CsRbCdZnF6 (space group F-43m, No. 216); GAM; direction-averaged optical dielectric constant 2.434; static refractive index n(0) averaged over directions 1.560; birefringence (n$_{e}$ − n$_{o}$) 0.000
BeCd3Se2Te2 (space group Pmm2); DFT (PBEsol) (remark: doubtful); direction-averaged optical dielectric constant 8.242; static refractive index n(0) averaged over directions 2.871
magnesium cadmium oxide MgCdO$_{2}$ (space group R3m); DFT (PBEsol) (remark: doubtful); direction-averaged optical dielectric constant 4.870; static refractive index n(0) averaged over directions 2.207
ClFPtTe (space group P$\bar{1}$); GAM; direction-averaged optical dielectric constant 7.660; static refractive index n(0) averaged over directions 2.768
Ba3SnS4 (space group Pmm2), at 4 GPa; DFT (PBEsol) (remark: doubtful); direction-averaged optical dielectric constant 7.883; static refractive index n(0) averaged over directions 2.808
Sc4Se3STe2 (space group C2), +2% biaxial strain in the (010) plane; DFT (PBEsol) (remark: doubtful); direction-averaged optical dielectric constant 11.59; static refractive index n(0) averaged over directions 3.405
brownmillerite-type In$_{2}$O$_{5}$Sr$_{2}$, +2% uniaxial strain along [001], other dimensions held; DFT (PBEsol) (remark: doubtful); direction-averaged optical dielectric constant 4.349; static refractive index n(0) averaged over directions 2.085
As$_{3}$Cd$_{2}$GePSi (space group P1); DFT (r2SCAN) (remark: doubtful); direction-averaged optical dielectric constant 12.02; static refractive index n(0) averaged over directions 3.467
potassium sodium niobium oxide KNaNb$_{2}$O$_{6}$ (space group R3m); r²SCAN+D3(BJ)-ATM; direction-averaged optical dielectric constant 4.867; static refractive index n(0) averaged over directions 2.206; birefringence (n$_{e}$ − n$_{o}$) -0.088; vs measured: KNaNb2O6 (alloy, Amm2): electronic permittivity = 4.8 (99% dense, 295 K, oscillator fit to infrared reflectivity and THz spectra); Na0.5K0.5NbO3 (alloy, Amm2): refractive index = 2.23 (film, at 670 nm, along c, 298 K, approximate value, waveguide refractometry)
TlTeS (space group P1); DFT (PBEsol) (remark: doubtful); direction-averaged optical dielectric constant 18.89; static refractive index n(0) averaged over directions 4.346
rubidium lithium cadmium oxide RbLiCdO$_{2}$ (space group P3m1); r²SCAN+D3(BJ); direction-averaged optical dielectric constant 3.732; static refractive index n(0) averaged over directions 1.932
barium tin telluride BaSn$_{2}$Te$_{3}$ (space group P$\bar{3}$m1); DFT (PBEsol) (remark: doubtful); direction-averaged optical dielectric constant 17.40; lattice thermal conductivity at 300 K, averaged over x, y and z 1.544 W m-1 K-1; 300 K lattice thermal conductivity (LTC) transverse to the c axis 1.481 W m-1 K-1; lattice thermal conductivity in the c direction at 300 K 1.670 W m-1 K-1; κ$_{l}$,avg (300 K, no isotope scattering) 1.554 W m-1 K-1; static refractive index n(0) averaged over directions 4.172
PbSi4C5 (space group Imm2); DFT (PBEsol) (remark: doubtful); direction-averaged optical dielectric constant 8.579; lattice thermal conductivity at 300 K, averaged over x, y and z 108.4 W m-1 K-1; κ$_{l}$,avg (300 K, no isotope scattering) 116.4 W m-1 K-1; static refractive index n(0) averaged over directions 2.929
lithium platinum oxide Li$_{2}$PtO$_{3}$ (space group C2/m); DFT (r2SCAN); direction-averaged optical dielectric constant 5.042; static refractive index n(0) averaged over directions 2.245
AsLuOZn (space group P4/nmm); DFT (PBEsol) (remark: doubtful); direction-averaged optical dielectric constant 10.82; lattice thermal conductivity at 300 K, averaged over x, y and z 4.483 W m-1 K-1; 300 K lattice thermal conductivity (LTC) transverse to the c axis 5.622 W m-1 K-1; κ$_{l}$,avg (300 K, no isotope scattering) 4.500 W m-1 K-1; static refractive index n(0) averaged over directions 3.289
zinc blende TeZn; DFT (r2SCAN); direction-averaged optical dielectric constant 7.850; static refractive index n(0) averaged over directions 2.802; birefringence (n$_{e}$ − n$_{o}$) 0.000; vs measured: electronic permittivity = 7.3 (cubic, 300 K), refractive index = 3.06 (cubic, point group -43m, single crystal, at 589 nm)
BSb (space group P4$_{2}$/mnm); DFT (PBEsol) (remark: doubtful); direction-averaged optical dielectric constant 10.92; static refractive index n(0) averaged over directions 3.304
zinc oxide ZnO (space group P4$_{2}$/mnm); SOGGA (remark: doubtful); direction-averaged optical dielectric constant 5.589; static refractive index n(0) averaged over directions 2.364; vs measured: ZnO (P63mc): refractive index = 2.029 (at 589 nm); ZnO (wurtzite, P63mc): electronic permittivity = 3.75
BrPSr$_{2}$ (space group I4$_{1}$/amd); DFT (LDA) (remark: doubtful); direction-averaged optical dielectric constant 6.819; static refractive index n(0) averaged over directions 2.611
barium strontium gold oxide BaSrAu$_{4}$O$_{4}$ (space group I$\bar{4}$m2); DFT (r2SCAN); direction-averaged optical dielectric constant 6.001; static refractive index n(0) averaged over directions 2.450
InHfF5 (space group Imm2); DFT (PBEsol); direction-averaged optical dielectric constant 2.491; static refractive index n(0) averaged over directions 1.578
YBiO4 (space group I41/amd); DFT (PBEsol) (remark: doubtful); direction-averaged optical dielectric constant 5.815; static refractive index n(0) averaged over directions 2.412
BaAgIBr2 (space group C2/m); r²SCAN+D4; direction-averaged optical dielectric constant 3.704; static refractive index n(0) averaged over directions 1.925
Ag$_{2}$AlCdGaS$_{8}$Zn$_{3}$ (space group P1); DFT (r2SCAN); direction-averaged optical dielectric constant 5.530; static refractive index n(0) averaged over directions 2.352